Computed values

r2SCAN predicts that B3 BeS (+0.8% strain applied along the [111] axis) has a theoretical E_g^dir of 6.135 eV.
PBE gives CuAu-ordered Ga2PAs a theoretical E_g^dir of 1.116 eV. Experimentally, GaP0.5As0.5 (alloy, F-43m) has a smallest direct gap of 2.04 eV (polycrystal, 1e+17 carriers per cm³, 300 K, electroreflectance).
HSE06 gives LiF [Fm-3m] (at 3 GPa) a theoretical E_g^dir of 11.97 eV. In experiments on LiF (Fm-3m) at ambient pressure, the band gap is 13.6 eV (direct).
GW (G0W0 from PBE) predicts that BeTe [F-43m] (+1% uniaxial strain along [111]) has a theoretical E_g^dir of 4.500 eV. In experiments on unstrained BeTe (F-43m), the smallest direct gap is 4.1 eV (298 K).
GW (G0W0 from PBEsol) gives half-Heusler HfPtGe a theoretical E_g^dir of 1.671 eV.
PBEsol predicts that tetragonal Cd2 Mg1 S3 [I-4m2] has a theoretical E_g^dir of 1.641 eV.
r2SCAN predicts that rhombohedral LaAlO3 [R-3c] (+1% biaxial strain in the (0001) plane, other dimensions held) has a theoretical E_g^dir of 4.605 eV. In experiments on unstrained LaAlO3 (R-3c), the band gap is 5.6 eV (single crystal, optical measurement).
WC predicts that zinc-blende CdSe has a theoretical E_g^dir of 0.598 eV. Experimentally, it has a band gap of 1.71 eV (zinc blende).